Computed values

| formula | space group | case | experimental value | theory | remark | result |
|---|---|---|---|---|---|---|
| TcYSi$_3$ | I4mm | - | - | DFT-r2SCAN | - | magnetic moment 0.0 μB per atom |
| GaPd$_6$O$_8$ | Fm$\bar{3}$m | - | - | DFT-r2SCAN | - | volume 14 Å³ per atom |
| Pd$_8$Sr$_3$CsGe$_2$As$_6$ | P4/mmm | - | - | DFT-PBEsol | - | shear modulus 27 GPa; Young's modulus 71 GPa |
| CuAl2O4 | P4122 | - | CuAl2O4 (spinel, Fd-3m): density = 4.625 g/cm³ (X-ray density) | r2SCAN+U | - | density 4.59 g/cm³; energy above competing phases 50 meV/atom |
| KTi2W5Bi | P4/nmm | - | - | r2SCAN+rVV10 | - | magnetic moment 0.0 μB per atom |
| Mg$_2$KCsF$_6$ | Cmcm | - | - | r2SCAN+rVV10 | - | shear modulus 33 GPa; Young's modulus 84 GPa |
| Be$_4$Zn$_3$CdSe$_8$ | P$\bar{4}$2m | - | - | DFT-r2SCAN | - | magnetic moment 0.0 μB per atom |
| CaAl2Si2-type BaCd2As2 | P-3m1 | - | - | an optimally tuned hybrid (PBE-based) | - | tuned share of exact exchange at short range 23.6 %; spread of the Wannier function that it's tuned on 4.24 Å² |
| CuYO$_2$ | P2$_1$/m | non-spin-polarized | - | r2SCAN+U | - | volume 16 Å³ per atom |
| ZnTiN2 | P21 | - | - | DFT-HSE06 | - | calculated band gap 2.6 eV |
| Sc3AlN2 | P63/mmc | - | - | r2SCAN+rVV10 | - | magnetic moment 0.0 μB per atom |
| NaInB2N2 | P63/mmc | - | - | DFT-r2SCAN | - | density 2.97 g/cm³; energy above competing phases 47 meV/atom; cohesive energy 5.20 eV/atom; states at Fermi level 0.03 per eV per atom |
| HgF$_2$·H$_2$O | P$\bar{1}$ | - | - | r2SCAN+rVV10 | - | shear modulus 16 GPa; Young's modulus 42 GPa |
| Sn$_2$InCuPt$_2$Zr$_3$(132) surface | Imm2 | - | - | DFT-r2SCAN | may be polar | surface energy 1.9 J/m² |
| Ta$_2$Zr$_3$N$_4$ | P6$_3$/mmc | isolated Cu impurity | - | DFT-r2SCAN | - | heat of solution of Cu 1.79 eV; heat of solution of Cu at saturation 1.79 eV; change of volume by one atom of Cu 0.0 Å³; excess of the heat at saturation over that from the element 0.00 eV |
| Rh$_2$GeAs | Pmn2$_1$ | - | - | DFT-r2SCAN | - | formation energy -0.6 eV per atom |
| Ca3TeSe2 | P63/mmc | - | - | the study of doping limits (r2SCAN+rVV10, against HSE06's band edges) | - | n-type doping limit below the conduction-band bottom -1.06 eV; p-type doping limit above the valence-band top -0.67 eV; higher doping limit -0.67 eV |
| Ag5Al25Se2S38 | C2 | - | - | DFT-HSE06 | - | volume 19 Å³ per atom |
| Mo$_7$MnMg$_{23}$LiN$_{32}$ | Cm | - | - | r2SCANh | - | volume 13 Å³ per atom |
| Zn$_3$Ir$_2$Nb$_2$Mg(001) surface | I$\bar{4}$2d | - | - | DFT-r2SCAN | - | surface energy 1.8 J/m² |
| SrB$_4$O$_7$ | Pmn2$_1$ | - | volume = 8.37 Å³/atom (diffraction) | DFT-r2SCAN | - | volume 8 Å³ per atom |
| Li5AuO4 | C2/m | - | - | DFT-r2SCAN | - | hole self-trapping energy 0.39 eV; depth of the self-trapped hole's level 1.00 eV |
| ThTl$_2$Te$_3$ | Fddd | - | - | r2SCAN+rVV10 | - | volume 37 Å³ per atom |
| VO$_2$F(10$\bar{1}$) surface | P2/c | - | - | r2SCAN+rVV10 | - | ionization energy 8.8 eV |